Calculated properties

YTaO4 (yttrium orthotantalate) in P-4m2, #115
functional: HSEsol
calculated band gap: 3.83 eV
expt.: YTaO4 (phase not stated): optical gap = 5.2 eV (luminescence excitation spectrum)

ZrMoSe4 in P-6m2, #187, -2% isotropic strain within the (0001) plane
functional: rev-vdW-DF2
calculated band gap: 0.00 eV

Ni2Pt2GeSi3 in Pm, #6, uniaxial [001] strain of +2.4%
functional: GGA-PBE
electronic DOS in a window of about ±0.2 eV centered on the Fermi energy: 0.292 states/eV per atom
ΔE vs. the undeformed cell: 4.090 meV atom⁻¹
uniaxial stress (tension positive): 3.815 GPa

Sn2CuAu in P-3m1, #164
functional: GGA-PBEsol
cell parameter a: 4.230 angstrom
c: 15.78 angstrom
ρ_calc: 10.14 g/cm^3
mean nearest-neighbor separation: 2.658 angstrom
shortest Au nearest-neighbour distance: 2.610 angstrom
maximum first-shell bond length around gold: 2.843 angstrom

Cr4ZrMo3N8 in Cm
functional: GGA-PBEsol
cell parameter a: 22.05 angstrom
lattice parameter b: 2.802 angstrom
c: 4.854 angstrom
ρ_calc: 7.930 g/cm^3
mean nearest-neighbor separation: 2.046 angstrom
β angle of the conventional unit cell: 102.5 °

HfPtS4 in P2/m
functional: rev-vdW-DF2
bulk modulus B: 41 GPa

NbCuO3 in R3c, #161
functional: SevenNet-0 (machine-learned potential)
relative total energy (R-3c phase taken as zero): -0.88 meV atom⁻¹

ZrO2 (zirconium oxide) in Pca21, #29
functional: RPBE
average volume per atom: 11.9 Å³/atom
expt.: volume = 11.28 Å³/atom (diffraction)

NiPdGe2 in Pmn21, #31, uniaxial [010] strain of -1.2%
functional: GGA-PBEsol
electronic DOS in a window of about ±0.2 eV centered on the Fermi energy: 0.309 states/eV per atom
uniaxial stress (tension positive): -1.696 GPa

hexagonal cadmium(II) telluride
functional: GGA-PBEsol
calculated band gap: 0.68 eV
expt.: CdTe (P63mc): band gap = 1.47 eV (film, UV-Vis absorption)

VTi2HfO8 in Cm, #8
functional: SevenNet-0+D3(BJ) (machine-learned potential)
isotropic shear modulus μ (Hill approximation): 45.85 GPa
modulus of elasticity (Hill average): 125.9 GPa
Poisson's ratio (Hill): 0.373
polycrystalline longitudinal sound velocity: 6.751 km s⁻¹
speed of sound (shear waves, polycrystal): 3.038 km s⁻¹
elastic-constant Debye temperature TD: 438.1 K

hcp magnesium metal in P63/mmc, #194
functional: revTPSS
average volume per atom: 22.6 Å³/atom
expt.: volume = 23.79 Å³/atom (diffraction)

Pb3GeSSe2Te, atomically thin sheet, uniaxial Δa/a0 = +1.5% at fixed transverse dimensions, with a the shortest lattice vector
functional: GGA-PBE
remark: doubtful
maximum first-shell bond length around lead: 3.213 angstrom

Cu2GdLaO4 in C2/m, #12
functional: SevenNet-0 (machine-learned potential)
enthalpy of formation: -2.37 eV/atom

ZnMgO2 in P3m1, #156, uniaxial [0001] strain of +3%
functional: GGA-PBEsol
average volume per atom: 12.0 Å³/atom

rock-salt RbF in Fm-3m, -2% biaxial strain in the (110) plane
functional: GGA-PBE
effective mass of electrons: 0.48 m₀

AlCoRuNb in P4mm, #99, -2.4% isotropic strain within the (001) plane
functional: GGA-PBE
remark: doubtful
ΔE vs. the undeformed cell: 15.75 meV atom⁻¹

PtAl2 (platinum dialuminide) in I4/mmm, #139, -1% isotropic strain within the (001) plane
functional: PW91
remark: without LO-TO splitting
highest Γ-point phonon frequency: 426 cm^-1

CuAu-I-type Ga2AsSb
functional: GGA-PBEsol
lowest zone-center optical phonon frequency (negative if imaginary): 56.73 cm^-1

Mg3CdZn2O6 in P3m1
functional: GGA-PBEsol
effective mass of electrons: 0.25 m₀

AgNi in R-3m, #166
functional: SevenNet-l3i5 (machine-learned potential)
enthalpy of formation: 0.30 eV/atom

Pt3AlAgO8 in R3m, #160, (0001) biaxial strain, ε∥ = +2%, ε⊥ = 0
functional: GGA-PBEsol
remark: doubtful
effective mass of electrons: 1.20 m₀

NbYSe2Te2 in P-6m2, #187
functional: r2SCAN+SOC
electronic DOS in a window of about ±0.2 eV centered on the Fermi energy: 0.889 states/eV per atom

Zr2HfSr3O9 in Cmmm, #65
functional: GGA-PBE
effective mass of electrons: 0.50 m₀

SiC (carborundum) in P3m1, #156
functional: GGA-PBE
reciprocal of the direction-averaged inverse hole effective mass: 0.561 m₀
expt.: SiC (alpha, wurtzite, P63mc): hole mass = 1 m_e (300 K)

In3Sb2As in P3m1, #156
functional: r²SCAN
remark: doubtful: the k-mesh, or the interpolation on it, may be too coarse
polycrystalline longitudinal sound velocity: 3.633 km s⁻¹
speed of sound (shear waves, polycrystal): 1.886 km s⁻¹
elastic-constant Debye temperature TD: 196.0 K

SnHgSTe in P4/mmm, #123
functional: GGA-PBEsol
cell parameter a: 4.075 angstrom
c: 6.194 angstrom
ρ_calc: 7.734 g/cm^3
mean nearest-neighbor separation: 2.881 angstrom

alpha-Sn in Fd-3m
functional: GGA-PBEsol
isotropic shear modulus μ (Hill approximation): 21.03 GPa
modulus of elasticity (Hill average): 53.80 GPa
elastic stiffness c11: 60.77 GPa
elastic stiffness c12: 30.56 GPa
elastic stiffness c44: 26.24 GPa
Poisson's ratio (Hill): 0.279
expt.: C11 = 69 GPa (inelastic neutron scattering), C12 = 29.3 GPa (inelastic neutron scattering), C44 = 36.2 GPa (semiconducting form); Sn (beta (white tin), I41/amd): Poisson's ratio = 0.33; Sn (β, I41/amd): shear modulus = 18.4 GPa (293 K), Young's modulus = 50 GPa (298 K)

ZnSnCd2O4 in P4mm, #99
functional: GGA-PBE
average volume per atom: 15.6 Å³/atom

NiPtIr2Si4 in Pm, #6, -1.2% isotropic strain within the (100) plane
functional: PW91
electronic DOS in a window of about ±0.2 eV centered on the Fermi energy: 0.229 states/eV per atom

Ga6SbPS4 in C2/m, #12
functional: GGA-PBE
average volume per atom: 19.5 Å³/atom

Si2GeO6 in C222, +2% biaxial strain in the (100) plane
functional: GGA-PBEsol
effective mass of electrons: 0.54 m₀